Calculated properties

1. GdAu3O6 [C2/c]: r²SCAN volume 13.8 Å³/atom
2. ZnSi2O5 [Cccm, No. 66]: r²SCAN volume 14.5 Å³/atom
3. SrMg2Si2O7 [C2/c, No. 15]: r²SCAN volume 12.5 Å³/atom
4. Ga2Se5 [I4/m, No. 87]: HSEsol volume 24.0 Å³/atom
5. Co6Ni9Ga [P-6m2, No. 187]: r²SCAN volume 10.8 Å³/atom
6. tetragonal lanthanum vanadate [I4_1/amd, No. 141]: r2SCAN+U volume 15.2 Å³/atom; vs expt.: LaVO4 (P21/c): volume 13.90 Å³/atom (293 K, diffraction)
7. ordered Rb0.5K0.5TaO3 [Fm-3m, No. 225]: GGA-PBEsol volume 12.9 Å³/atom
8. Tb3Cu3Sb4 [I-43d, No. 220]: r²SCAN volume 21.9 Å³/atom
9. Y2IrAlH12 [R3m]: r2SCANh volume 9.8 Å³/atom
10. Sc2AlTi4Ge2N10 [P-3m1, No. 164]: r²SCAN volume 10.4 Å³/atom
11. TmMg7Pd8Sn8 [F-43m, No. 216]: r²SCAN volume 21.2 Å³/atom
12. AgRh2Ir3Sb4Se8 [P-3]: r2SCAN+rVV10 volume 20.0 Å³/atom
13. IrAlSi6 [R-3m, No. 166]: r²SCAN volume 18.6 Å³/atom
14. alpha-gallium oxide: r²SCAN volume 9.6 Å³/atom; vs expt.: Ga2O3 (C2/m): volume 10.44 Å³/atom (273 K, diffraction)
15. YBiGaSbO7 [Ima2, No. 46]: r²SCAN volume 12.6 Å³/atom
16. Ta2MoN3 [P-62m]: r²SCAN volume 10.6 Å³/atom
17. NH4H2PO4 [P212121]: r2SCAN+rVV10 volume 9.6 Å³/atom; vs expt.: volume 8.85 Å³/atom (diffraction)
18. AgSi2P3 [Cc]: r2SCAN+rVV10 volume 19.2 Å³/atom
19. Ti3Nb4WC8 [I4/mmm, No. 139]: r²SCAN volume 10.7 Å³/atom
20. NaSm3SiS7 [P6_3, No. 173]: HSE06 volume 21.2 Å³/atom
21. bismuth nickel manganese oxide [P2_1/c, No. 14]: r2SCAN+U volume 11.6 Å³/atom
22. BaY2Be2As4 [R-3m, No. 166]: r2SCAN+rVV10 volume 22.8 Å³/atom
23. Dy3ScAlS7 [P63]: r2SCAN+rVV10 volume 20.8 Å³/atom
24. Cs3CuGeTe4 [P2_12_12_1, No. 19]: r²SCAN volume 41.4 Å³/atom